Task: estimate the DFT (PBEsol) result for Fr2AsOCl5 (space group I4mm) (remark: doubtful: two programs disagree under PBEsol).
Answer: electron effective mass 0.77 m0

Q: What does SevenNet-l3i5 (machine-learned potential) give for NbV<sub>2</sub> (space group Fd-3m)?
A: The average volume per atom is 15.4 Å³ per atom.

Task: estimate the r2SCAN meta-GGA result for Pt<sub>4</sub>NiPd<sub>3</sub>Si<sub>4</sub> (space group I-42m).
Answer: average volume per atom 14.1 Å³ per atom

Task: estimate the SevenNet-0 (machine-learned potential) result for BaRh<sub>2</sub>GaAs (space group I4mm) (-1% equibiaxial strain in (100)).
Answer: strain energy 1.009 meV atom⁻¹ and average in-plane normal stress (+ tensile, − compressive) -0.755 GPa

Task: estimate the DFT (PBEsol) result for Na2ZnGeCl6 (space group R3).
Answer: average volume per atom 25.6 Å³ per atom

Task: estimate the r2SCAN meta-GGA result for Ga<sub>2</sub>NP (space group R3m).
Answer: average volume per atom 15.6 Å³ per atom

Task: estimate the DFT (PBEsol) result for Ti<sub>2</sub>CSb (space group R-3m).
Answer: average volume per atom 14.8 Å³ per atom

Task: estimate the r2SCAN meta-GGA result for Ga<sub>3</sub>VO<sub>7</sub> (space group R3m).
Answer: orientationally averaged effective hole mass (harmonic average) 2.025 m0

Q: What does PET-OMat-S (machine-learned potential) give for tetragonal diiron boride (at 8 GPa) (remark: without LO-TO splitting)?
A: The maximum zone-center phonon frequency (no LO-TO splitting) is 574 cm-1.

Q: What does DFT (PBEsol) give for LaBiRuAlO<sub>6</sub> (space group R3)?
A: The near-Fermi-level density of states (DOS, window half-width ≈ 0.4 eV) is 0.399 states/eV per atom, the spin polarisation near the Fermi level is -55.57 %, the Hill shear modulus is 64.29 GPa, the VRH Young's modulus is 172.7 GPa, the largest normal-mode wavenumber at the simulation cell's Brillouin-zone center is 705.1 cm-1 and the highest spin magnetic moment among all atomic sites is 0.609 Bohr magnetons.

Task: estimate the r2SCAN meta-GGA result for dreyerite (bismuth vanadate) (+3% strain applied along the [001] axis).
Answer: average volume per atom 14.5 Å³ per atom
Experimentally, unstrained BiVO4 (I41/amd) has a volume of 14.63 Å³/atom (diffraction).

Q: What does HSE06 hybrid DFT give for LiBa4CuC2O10 (space group I-42m) (-0.75% uniaxial strain along [100]) (remark: without LO-TO splitting)?
A: The maximum zone-center phonon frequency (no LO-TO splitting) is 1503 cm-1.

Task: estimate the SevenNet-l3i5 (machine-learned potential) result for Ni<sub>3</sub>AuSn<sub>2</sub> (space group P6/mmm).
Answer: bulk modulus K 120 GPa

Q: What does evGW0@r2SCAN give for BaSrC<sub>4</sub> (space group P-1)?
A: The calculated band-gap energy is 4.41 eV.

Q: What does HSE06 hybrid DFT give for Ag<sub>2</sub>Au (space group I4/mmm) (+3% equibiaxial strain in (001))?
A: The average volume per atom is 17.9 Å³ per atom.

Q: What does HSE06 hybrid DFT give for K2NaLiSSe (space group Pmm2) (+1% biaxial strain in the (100) plane, other dimensions held)?
A: The calculated band-gap energy is 3.42 eV.

Q: What does HSE06+D3(BJ) give for NbW<sub>3</sub>S<sub>2</sub>Se<sub>6</sub> (space group P3m1)?
A: The E<sub>form</sub> is -0.79 eV/atom.

Q: What does BLYP+D3(BJ) give for LiNbO3-type magnesium metasilicate (remark: doubtful: it includes the strain energy of another functional's geometry)?
A: The E<sub>form</sub> is -2.94 eV/atom.
In experiments on MgSiO3 (enstatite, Pbca), the formation enthalpy is -1545 kJ/mol (298 K).

Task: estimate the r2SCAN+D3(BJ) result for Te4Bi3AsSe2 (space group Cm).
Answer: E<sub>form</sub> -0.25 eV/atom

Q: What does PET-MAD-S 1.6 (machine-learned potential) give for In3AlP2As2 (space group R3m)?
A: The average volume per atom is 25.6 Å³ per atom.

Task: estimate the r2SCAN+D3(BJ)-ATM result for AlGaP<sub>2</sub>Te<sub>6</sub>Se<sub>2</sub> (space group P1).
Answer: orientationally averaged effective hole mass (harmonic average) 0.540 m0

Q: What does MACE-MPA-0+D3(BJ) (machine-learned potential) give for HgZnSe2 (space group I-42d)?
A: The E<sub>form</sub> is -0.43 eV/atom.

Q: What does r2SCAN meta-GGA give for CoPtSi<sub>4</sub> (space group P4/mmm) (at 12 GPa)?
A: The electron-phonon resistivity at 300 K is 14.1 uOhm cm.

Q: What does AM05 give for BaCuSnGe<sub>2</sub> (space group I4mm)?
A: The near-Fermi-level density of states (DOS, window half-width ≈ 0.2 eV) is 0.272 states/eV per atom.

Q: What does r2SCAN meta-GGA give for Al₂GaInN₄ (space group C2/m, #12) (external pressure of 12 GPa)?
A: The average volume per atom is 9.2 Å³ per atom.

Q: What does rVV10 give for HfZrS<sub>2</sub>Te<sub>2</sub> (space group P-3m1) (remark: without LO-TO splitting)?
A: The maximum zone-center phonon frequency (no LO-TO splitting) is 296 cm-1.

Task: estimate the DFT-LDA result for YAP (yttrium orthoaluminate) (at 3 GPa).
Answer: average volume per atom 9.7 Å³ per atom
As measured, YAlO3 (P63/mmc) at ambient pressure has a volume of 12.34 Å³/atom (diffraction).

Task: estimate the HSE06 hybrid DFT result for TiZn2Al (space group P4/mmm).
Answer: calculated band-gap energy 0.00 eV

Task: estimate the rVV10 result for NSe<sub>2</sub>O (space group P-1) (at 1 GPa) (remark: without LO-TO splitting).
Answer: maximum zone-center phonon frequency (no LO-TO splitting) 761 cm-1

Q: What does r2SCAN meta-GGA give for Zr<sub>5</sub>Sn<sub>3</sub>O<sub>16</sub> (space group P1)?
A: The mean electronic dielectric constant ε<sub>∞</sub> is 4.953 and the isotropically averaged refractive index n(λ → ∞) is 2.226.

Q: What does DFT (PBEsol) give for Mg2HgZn2Se5 (space group R3m)?
A: The calculated minimum direct energy gap is 0.531 eV.

Q: What does r2SCAN meta-GGA give for α-Zr<sub>2</sub>N<sub>2</sub>S (-1.6% strain applied along the [0001] axis)?
A: The lattice constant a is 3.633 Å, the c-axis lattice parameter is 6.335 Å, the ρ is 5.561 g/cm³, the mean nearest-neighbor separation is 2.277 Å, the distance from zirconium to the closest atom in its first coordination shell is 2.143 Å and the maximum distance from Zr to its first-shell neighbors is 2.155 Å.
Experiment gives unstrained Zr2N2S (P-3m1) a = 3.605, c = 6.412 Å (diffraction).